Computed values

According to r2SCAN+rVV10, MgBeSn2As4 [I-42m] has a bulk modulus B_0 of 63 GPa. According to r2SCAN, the (10-10) surface of Mn3Pt [P63/mmc] has a surface energy σ of 1.7 J/m2. According to r2SCAN+U, a neutral iron-site vacancy in FeZrF6 [P-1] (μ_Fe at the Fe-rich limit) has a defect formation enthalpy ΔH_f of 3.3 eV. At the r2SCAN level, the (11-21) facet of V3C [P6322] shows a surface energy σ of 2.8 J/m2. According to r2SCAN+U, HfV2O6 [P42/mnm] has a bulk modulus B_0 of 243 GPa. According to r2SCAN, Li2Sn2Se3 [P-1] has a volume of 27 Å³ per atom. According to r2SCAN, Li3CuAg4 [I4/mmm] has a modulus of rigidity (G) of 15 GPa and an elastic modulus (E) of 40 GPa. As measured, LiInO2 (tetragonal, I41/amd) has a band gap of 4.0 eV (powder, UV-vis diffuse reflectance). According to HSE06, lithium indate [R-3m] has a theoretical electronic band gap of 4.0 eV. According to the study of a molecule's splitting in DFT (r2SCAN, on a path from the gas that only a learned potential relaxed), the (10-10) facet of ThFeCo4 [P-6m2] (remark: on the ThCo side of (10−10)) has a ΔE‡_diss from H2(g) (r²SCAN) of 0 eV. At the r2SCAN level, Ta3V3C [Fd-3m] shows a modulus of rigidity (G) of 99 GPa and an elastic modulus (E) of 260 GPa. At the r2SCAN level, Cd3Re(H2PO3)8·4H2O [P1] shows a volume of 10 Å³ per atom. According to the study of adsorption in HSE06 (starting from r2SCAN's structures), the (001) facet of HfZrSb [I4/mmm] has a HSE06-calculated hydrogen adsorption energy ΔE_H of -0.187 eV.